Comparing methods with experiment: volume

PrFeSb3 (Pbcm)
- calculated, r²SCAN: 25.18 Å³/atom
- experiment: 23.92 Å³/atom (298 K, diffraction)

KAgF4 (I4/mcm)
- calculated, GGA-PBEsol: 16.58 Å³/atom
- calculated, r²SCAN: 16.43 Å³/atom
- calculated, HSE: 17.36 Å³/atom
- experiment: 16.17 Å³/atom (diffraction)

α-Tb2Si2O7
- calculated, r²SCAN: 12.04 Å³/atom
- experiment: 12.14 Å³/atom (diffraction)

FeAsO4 (Imma)
- calculated, r2SCAN+U: 13.34 Å³/atom
- experiment: 13.14 Å³/atom (293 K, diffraction)

C2H10AlN (P21/c)
- calculated, r2SCAN+rVV10: 8.97 Å³/atom
- experiment: 9.77 Å³/atom (150 K, diffraction)

RbAuS (Cmcm)
- calculated, DFT-LDA: 27.11 Å³/atom
- calculated, GGA-PBEsol: 29.37 Å³/atom
- calculated, GGA-PBE: 32.6 Å³/atom
- experiment: 29.63 Å³/atom (diffraction)

Sr2MnMoO6 (P21/c)
- calculated, r2SCAN+U: 12.85 Å³/atom
- calculated, r²SCAN: 12.69 Å³/atom
- calculated, PBE+U: 13.27 Å³/atom
- experiment: 12.81 Å³/atom (diffraction)

Na3AgIn2 (Fd-3m)
- calculated, r²SCAN: 26.53 Å³/atom
- experiment: 26.87 Å³/atom (diffraction)